DFT results

| Compound | Space group | System | Method | Remark | Result | measured |
|---|---|---|---|---|---|---|
| nisbite (nickel diantimonide) | - | - | RPBE | - | density of states within about 0.2 eV of the Fermi level 0.429 states/eV per atom | - |
| TiCoSi | #189 | - | DFT (PBE) | - | density of states within about 0.2 eV of the Fermi level 0.712 states/eV per atom | - |
| PtInSn | #216 | +1.2% uniaxial strain along [001] | DFT (r2SCAN) | - | density of states within about 0.2 eV of the Fermi level 0.305 states/eV per atom; mean Fermi velocity 10.96 10⁵ m/s | - |
| Fe<sub>2</sub>HgCd | #225 | - | revTPSS | not the ground state | density of states within about 0.2 eV of the Fermi level 1.534 states/eV per atom; mean Fermi velocity 1.960 10⁵ m/s; largest spin moment on one atom 2.830 μB | - |
| B2 ScCd | - | at 1 GPa | DFT (PBE) | - | density of states within about 0.2 eV of the Fermi level 1.070 states/eV per atom; mean Fermi velocity 3.285 10⁵ m/s; shear modulus (Hill average) 34.43 GPa; Young's modulus (Hill average) 89.09 GPa; elastic constant C11 91.77 GPa; elastic constant C12 61.99 GPa | - |
| Fe3NiB2 | Fmm2 | - | DFT (PBEsol) | - | density of states within about 0.2 eV of the Fermi level 0.747 states/eV per atom; spin polarisation near the Fermi level -17.66 %; largest spin moment on one atom 1.968 μB | - |
| Nb2CAs | Pmc21 | at 4.5 GPa | DFT (LDA) | - | density of states within about 0.2 eV of the Fermi level 0.440 states/eV per atom | - |
| Au<sub>3</sub>In | #225 | - | DFT (r2SCAN) | - | density of states within about 0.2 eV of the Fermi level 0.272 states/eV per atom; mean Fermi velocity 14.10 10⁵ m/s | - |
| VRuSi | P-62m | - | DFT (PBE) | - | density of states within about 0.2 eV of the Fermi level 1.102 states/eV per atom; spin polarisation near the Fermi level 21.75 %; largest spin moment on one atom 0.611 μB | - |
| molybdenum diarsenide | #12 | +3.6% shear strain between [001] and [010] | revTPSS | - | density of states within about 0.2 eV of the Fermi level 0.342 states/eV per atom | - |
| Pb<sub>2</sub>Si<sub>3</sub>Ge<sub>5</sub> | #160 | - | r2SCAN+rVV10 | - | density of states within about 0.2 eV of the Fermi level 0.116 states/eV per atom | - |
| LaPd<sub>5</sub> | #191 | +1.5% biaxial strain in the (0001) plane | SCAN | - | density of states within about 0.2 eV of the Fermi level 0.798 states/eV per atom; mean in-plane stress, positive in tension 2.810 GPa | - |
| Hf<sub>3</sub>ZrC<sub>2</sub>N<sub>2</sub> | #139 | - | WC | - | density of states within about 0.2 eV of the Fermi level 0.229 states/eV per atom | - |
| TiN | Fm-3m | on the lattice of HfN | PW91 | - | density of states within about 0.2 eV of the Fermi level 0.579 states/eV per atom; mean Fermi velocity 5.511 10⁵ m/s | - |
| LuYOsCu | #216 | on the lattice of LuYOsAg | DFT (r2SCAN) | - | density of states within about 0.2 eV of the Fermi level 0.550 states/eV per atom; mean Fermi velocity 5.678 10⁵ m/s | - |
| dinickel silicide | #225 | - | DFT (PBEsol) | - | density of states within about 0.2 eV of the Fermi level 0.684 states/eV per atom; mean Fermi velocity 4.393 10⁵ m/s | - |
| HfZr2WN4 | P3m1 | at 4.5 GPa | DFT (PBEsol) | - | density of states within about 0.2 eV of the Fermi level 0.437 states/eV per atom | - |
| rutile NbO2 | P42/mnm | at 6 GPa | optB88-vdW | - | density of states within about 0.2 eV of the Fermi level 0.466 states/eV per atom | - |
| Ag<sub>4</sub>S<sub>3</sub> | #166 | on the lattice of Ag4Se3 | DFT (PBEsol) | - | density of states within about 0.2 eV of the Fermi level 0.738 states/eV per atom | - |
| InHgB2C2 | P-3m1 | on the lattice of LiHgB2C2 | rVV10 | - | density of states within about 0.2 eV of the Fermi level 0.254 states/eV per atom | - |
| Ni<sub>2</sub>MgGe | #225 | - | DFT (LDA) | - | density of states within about 0.2 eV of the Fermi level 0.512 states/eV per atom; mean Fermi velocity 6.018 10⁵ m/s | - |
| Pd5NiGe3 | Amm2 | - | DFT (PBEsol) | - | density of states within about 0.2 eV of the Fermi level 0.237 states/eV per atom | - |
| RuCoNi<sub>2</sub> | #9 | -1.2% uniaxial strain along [100] | DFT (r2SCAN) | - | density of states within about 0.2 eV of the Fermi level 1.058 states/eV per atom; spin polarisation near the Fermi level -40.30 %; largest spin moment on one atom 1.975 μB | - |
| tetracobalt nitride | #221 | - | PW91 | - | density of states within about 0.2 eV of the Fermi level 1.312 states/eV per atom; spin polarisation near the Fermi level -78.41 %; largest spin moment on one atom 1.890 μB | Co4N (Pm-3m): ordered moment 1.75 μB (film, for Co, 17 K, polarised neutron reflectivity at 0.5 T) |